Computed values

DD-r²SCANH gives HClP7F35 (Amm2) a DD-r2SCANH minimum direct gap minus fundamental gap of 0.00 eV.
DFT (r2SCAN) predicts that black dioptase (CuSiO3) (R-3) has a shear modulus of 35 GPa and an elastic modulus of 93 GPa.
DFT (r2SCAN) gives ordered In1.5Ga0.5Se0.5S2.5 (P3m1) a total magnetic moment per atom of 0.0 Bohr magnetons per atom.
DFT (r2SCAN) gives Be2GeSiAs4 (I-4) a mass density of 4.48 g/cm^3, an energy relative to the most stable decomposition products of 0 meV atom⁻¹ and an atomisation energy per atom of 3.71 eV per atom.
r²SCAN+rVV10 gives SbTe (Pm) a cell volume per atom of 32 Å³/atom.
r²SCAN+rVV10 predicts that the (001) facet of GaSr3N3 (P2_1/c) has a γ_surf of 1.0 J m⁻².
r²SCAN+rVV10 predicts that La3RuSbSiO2Cl (P4/nmm) has a total magnetic moment per atom of 0.0 Bohr magnetons per atom.
DFT (r2SCAN) predicts that Ta3Y4C7 (R-3m) (remark: the magnetic order is undecided) has a total magnetic moment per atom of 0.0 Bohr magnetons per atom.
hybrid DFT (HSE06) gives BeZnTe2 (I-42d) a total magnetic moment per atom of 0.0 Bohr magnetons per atom.
DFT (r2SCAN) predicts that the (001) facet of PdW2 (C2/m) has an E_vac − EF of 4.3 eV.
DFT (r2SCAN) gives the (11-20) facet of Ir8Ta5Ti3Li3Si8 (R3m) a γ_surf of 2.5 J m⁻².
DFT (r2SCAN) predicts that Al4Ru4TiSc (Cmmm) has a bulk modulus B of 184 GPa.
DFT (r2SCAN) predicts that the (10-11) facet of Be4Au3Cu (R3) has a γ_surf of 1.3 J m⁻².
r²SCAN+rVV10 predicts that the (11-20) facet of boron nitride (R3m) has a γ_surf of 2.8 J m⁻².
r²SCAN+rVV10 predicts that Mo2Ta7TlN10 (Pmn2_1) has a total magnetic moment per atom of 0.0 Bohr magnetons per atom.
DFT (r2SCAN) predicts that the (111) facet of Mn6Sr5NaO18 (Cmc2_1) has a γ_surf of 1.1 J m⁻².
r²SCAN+rVV10 gives Be12MgC5N2 (P-3m1) a bulk modulus B of 203 GPa.
SCAN predicts that CrO5P (P4/n) (remark: the magnetic order is undecided) has a total magnetic moment per atom of 0.1 Bohr magnetons per atom.
DFT (r2SCAN) predicts that the (10-11) facet of TaTiInO6 (P312) has a γ_surf of 0.9 J m⁻².
r²SCAN+rVV10 predicts that Mo6MgCaS8 (P1) has a bulk modulus B of 78 GPa.
DFT (r2SCAN) predicts that IrHfSi (Pnma) has a total magnetic moment per atom of 0.0 Bohr magnetons per atom.
DFT (r2SCAN) predicts that CoCa3O4 (I-43m) (remark: the magnetic order is undecided) has a site magnetic moment (max.) of 2.59 μB, a magnetization of 0.35 T and an energy advantage of parallel spin alignment over the best alternative arrangement of 0.0 meV per magnetic atom.
r²SCAN+rVV10 predicts that Al2CdAgLiS5 (C222) has a shear modulus of 21 GPa and an elastic modulus of 55 GPa.
hybrid DFT (HSE06) gives ordered Zn2Be3Ge1.5Si3.5N10 (P2_1) an electron density-of-states effective mass (HSE06) of 0.63 mₑ, an electron Fermi-surface complexity factor calculated with the HSE06 hybrid functional of 1, a me* (HSE06, lightest direction) of 0.40 mₑ, a me* (HSE06, heaviest direction) of 20.62 mₑ, a minimum same-k energy spacing from the lowest conduction band to the next near the conduction band minimum in HSE06 of 0.40 eV and an assured HSE06 conduction-band complexity factor of 1.
hybrid DFT (HSE06) predicts that Ca3UO10C2 (C2/c) has an E_f of -2.7 eV per atom.
hybrid DFT (HSE06) predicts that Zn3Mg3Te3Se2S (P3m1) has a theoretical minimum direct energy gap of 2.11 eV, a theoretical band gap with SOC of 1.80 eV, a mass density of 4.29 g/cm^3 and an energy relative to the most stable decomposition products of 27 meV atom⁻¹.
DFT (r2SCAN) gives BiHgRe2Nb2Ti2 (Pmma) an E_f of -0.2 eV per atom.
an estimate of Ce³⁺'s light (PBEsol ΔSCF and a learned potential's force constants, scaled to measurement) predicts that Ac5Ca10P4NI20 (P1) (site: Ac5) has an estimated Ce³⁺ 5d–4f photoluminescence (PL) energy of 2.21 eV.
DFT (r2SCAN) predicts that Ti7NaN8 (Fm-3m) has a bulk modulus B of 269 GPa.
hybrid DFT (HSE06) predicts that Ba4As2Te (I-42d) has a theoretical band gap of 1.8 eV.
hybrid DFT (HSE06) predicts that AuHf2P3O12 (C2) has a theoretical minimum direct energy gap of 4.84 eV and a theoretical band gap with SOC of 4.62 eV.
hybrid DFT (HSE06) predicts that VYO3 (Pnma) has a cell volume per atom of 11 Å³/atom. As measured, it has a volume of 11.14 Å³/atom (diffraction).